DFT results

ordered Zn₀.₅Cd₀.₅Se in P-4m2 by PET-OMat-S (machine-learned potential) => volume 26.6 Å³ per atom
zinc-blende aluminium arsenide in F-43m by r2SCAN+D3(BJ) => volume 22.6 Å³ per atom [experiment: volume 22.67 Å³/atom (diffraction)]